formula & space group & case & theory & cell volume per atom [Å³/atom] & experiment \\
\hline
Zr2Ge2TeO & P4mm & at 5 GPa & DFT-PBE & 18.1 & - \\
HfNF & F-43m & - & rSCAN & 11.1 & - \\
Ir2Co3Ni & No. 12 & uniaxial strain ε = +1.2% along [001] & DFT-PBEsol & 11.9 & - \\
NbP (niobium phosphide) & No. 225 & - & DFT (LDA) & 15.6 & - \\
SiCO4 & No. 20 & at p = 5 GPa & DFT-PBE & 9.8 & - \\
cinnabar mercury telluride & - & - & DFT-PBEsol & 29.9 & HgTe (F-43m): volume = 34.01 Å³/atom (diffraction) \\
M'-type yttrium tantalate & - & uniaxial strain ε = -0.8% along [100] & MACE-MPA-0+D3(BJ) (machine-learned potential) & 12.4 & unstrained YTaO4 (P2/c): volume = 12.21 Å³/atom (diffraction) \\
MnBr2 (manganese(II) bromide) & No. 12 & at p = 1 GPa & vdW-DF-C09 & 24.3 & - \\
SnGeSSe & Pm & - & DFT (LDA) & 22.4 & - \\
SnGeO4 & Cmmm & +1.5% uniaxial strain along [001] & PET-MAD-S 1.6 (machine-learned potential) & 10.7 & - \\
Er2CoAl3 & No. 194 & - & DFT-PBE & 18.4 & - \\
VPtSi & No. 216 & - & DFT (LDA) & 15.7 & - \\